How well do first-principles methods describe CuGeO3 (R-3)?

Band gap
- calculated, r2SCAN+U: 2.63 eV
- calculated, DFT-r2SCAN: 1.76 eV
- calculated, DFT-HSE06: 4.31 eV
- measured: 3.47 eV (dehydrated dioptase type, powder, 300 K, UV-VIS reflectance)